Computed values

Formula  Space group  System  Theory  Remark  Result  lab value
Ni4SiGe3  Cm, No. 8  -1.6% uniaxial strain along [100]  PET-OMat-S (machine-learned potential)  -  elastic strain energy 1.476 meV per atom; uniaxial stress σ (positive in tension) -2.181 GPa  -
Nb2W2Mo  C2/m  -2% biaxial strain in the (001) plane  DFT (LDA)  -  density of states within about 0.2 eV of the Fermi energy 0.507 states/eV per atom; elastic strain energy 14.34 meV per atom; average in-plane stress (tensile positive) -7.026 GPa  -
HfZr2N3  C2/m, No. 12  C2/m order  SevenNet-l3i5 (machine-learned potential)  -  E_form -1.75 eV per atom  -
Ru3WO8  R-3, No. 148  +2.4% biaxial strain in the (0001) plane  DFT-PBEsol  doubtful  elastic strain energy 15.03 meV per atom  -
Mg2Pt  P6222, No. 180  -  DFT-PBEsol  -  E_form -0.66 eV per atom  Mg2Pt (I4/mcm): formation enthalpy = -195.6 kJ/mol, or -0.6758 eV/atom (powder, 298 K, solution calorimetry in tin)
SbBN2  C2/m, No. 12  -  B3LYP  -  calculated band-gap energy 1.05 eV  -
InTe  P63/mmc, No. 194  -2.4% biaxial strain in the (0001) plane  PET-MAD-S 1.6+D3(BJ) (machine-learned potential)  -  min. optical phonon freq. at Γ (imag. as negative) 16.24 cm-1  -
GeSi3  P3m1, No. 156  -1.6% uniaxial strain along [0001]  DFT-PBEsol  -  calculated lowest direct bandgap 0.477 eV  -